hexagonal GaVC2 (space group P63mc) by revPBE → calculated E_gap 0.4 eV
trigonal ZrSi5C6 (space group P31m) by HSE06@PBE → calculated E_gap 2.3 eV
monoclinic GaB4P5 (space group Cm), biaxially strained by +1.2% in the (001) plane by HSE06@PBE → calculated E_gap 1.2 eV
Au2HgSnTe4 (space group I-42m), at 1 GPa by DFT-PBEsol → calculated E_gap 0.0 eV
ScInN2 (space group P-6m2) by SCAN → calculated E_gap 0.6 eV
jadeite (NaAlSi2O6), biaxially strained by -1.5% in the (001) plane by HSE06@PBE → calculated E_gap 7.7 eV
GeSb2STe3, sheet, in-plane uniaxial ε = +3%, ⊥ shortest lattice translation, other dimensions kept constant by HSE03 → calculated E_gap 0.4 eV
monoclinic NbSiC2 (space group Pm), biaxially strained by +3.6% in the (001) plane by SCAN → calculated E_gap 0.0 eV
rock-salt rubidium bromide (space group Fm-3m), under 2 GPa pressure by HSE06@PBE → calculated E_gap 5.7 eV; vs measured: RbBr (Fm-3m) at ambient pressure: band gap = 7.7 eV (single crystal)
gamma-trisilicon tetranitride by HSE06@PBE → calculated E_gap 4.8 eV; vs measured: band gap = 4.8 eV (c (cubic))
monoclinic ordered W0.75Mo0.25Se1.25Te0.75 (space group Pm), +1.8% [010]/[001] shear strain by DFT (LDA) → calculated E_gap 0.7 eV
cubic tungstic oxide, biaxially strained by -1% in the (110) plane by DFT-PBE → calculated E_gap 0.5 eV; vs measured: unstrained WO3 (P21/c): band gap = 2.8 eV (approximate)
tetragonal Na4MgTe2Cl2 (space group I4/mmm) by DFT-PBE → calculated E_gap 0.7 eV
trigonal Ba2OTe (space group P3m1), under 1.5 GPa pressure by PBEsol+D3 → calculated E_gap 1.0 eV; vs measured: Ba2OTe (P4/nmm): optical gap = 2.93 eV (for light polarised perpendicular to c, at an unstated temperature, by optical absorption, on a thin flake of a single crystal)
cubic PbZrO3 (space group Pm-3m), started as Pm-3m by HSE06@PBE → calculated E_gap 3.5 eV
trigonal ordered In0.5Al0.25Ga0.25N (space group P3m1) by HSE06@PBE → calculated E_gap 1.7 eV